Formula & Space group & Case & Theory & Remark & Result & measured \\
\hline
trigonal InScN₂ & P3m1, #156 & - & MACE-MPA-0 (machine-learned potential) & - & elastic constant C44 53.40 GPa & - \\
BSb & - & 2D form & DFT-r2SCAN & - & ionization potential 4.7 eV & - \\
MgZnO2 & Pmma & +1% biaxial strain in the (100) plane & HSE06@PBE & - & computed smallest direct gap 4.003 eV & MgZnO2 (alloy, P63mc): band gap 4.5 eV (film) \\
HfZrS4 & - & sheet & DFT-PBEsol & - & lattice constant a 3.613 Å; lattice constant b 6.254 Å; mean distance to the nearest neighbour 2.530 Å; height between the outermost atoms 2.899 Å; shortest distance from Hf to its first shell of neighbours 2.525 Å; longest distance from Hf to its first shell of neighbours 2.530 Å & - \\
tetragonal AgAlSn & I4mm, #107 & - & MACE-MPA-0 (machine-learned potential) & without LO-TO splitting & highest zone-center phonon 169 cm-1 & - \\
Cd5S4Se & Cm & - & PET-OMat-S (machine-learned potential) & - & formation energy -0.6 eV/atom & - \\
tetragonal BaCaNb₂O₆ & P4/mmm, #123 & - & SevenNet-0 (machine-learned potential) & - & formation energy -2.7 eV/atom & - \\
Be3CaO4 & I-42m & - & DFT-HSE06 & - & computed band gap 6.8 eV & - \\